## As2Se2S [P2_1/m]
diffusion Monte Carlo on cohesion (with LDA's fixed nodes) results
DMC cohesive energy: 2.78 eV atom⁻¹

## copper zinc gallium sulfide (Cu2ZnGa2S5) [C222_1]
HSE results
calculated minimum vertical gap between the valence and conduction bands: 2.27 eV

## barium lutetium tantalum oxide (Ba2LuTaO6) [Fm-3m]
HSE results
calculated VBM–CBM gap: 5.07 eV

## magnesium vanadium oxide (MgV2O3) [P6_3/mcm]
r2SCAN+U results
calculated minimum vertical gap between the valence and conduction bands: 2.94 eV

## zinc nickel cobalt selenide (Zn3Ni3Co2Se8) [P-4]
r²SCAN results
largest atom-resolved magnetic moment: 2.25 μ_B
saturation magnetisation μ_0M_s: 0.00 T
magnitude of the spin polarisation of the Fermi-level density of states: 99 %

## PtSiS [P2_1]
r2SCANh results
calculated minimum vertical gap between the valence and conduction bands: 1.92 eV

## rock salt BaO
r2SCAN, at 300 K with vibrations results
vibrationally corrected r²SCAN volume at 300 K: 21.62 Å³ per atom

## calcium bismuth nitride (Ca3BiN) [P6_3/mmc], spin-paired calculation
GGA-PBE results
volume per atom: 25.4 Å³ per atom
experiment: Ca3BiN (Pm-3m): volume = 23.36 Å³/atom (diffraction)

## FeS2O6F2 [C2]
r2SCAN+U results
volumetric mass density: 2.95 g/cm^3
energy above the convex hull of competing phases: 33 meV per atom

## Cs2TaOF5 [I4mm]
r2SCAN+rVV10 results
volume per atom: 20.7 Å³ per atom

## CsCoO3 [P63/mmc]
r²SCAN results
ΔHf: -1.20 eV atom⁻¹

## vanadium chloride (VCl3) [Pmmn]
r2SCAN+rVV10 results
ΔHf: -1.65 eV atom⁻¹
experiment: VCl3 (R-3): formation enthalpy = -143 kcal/mol (298 K)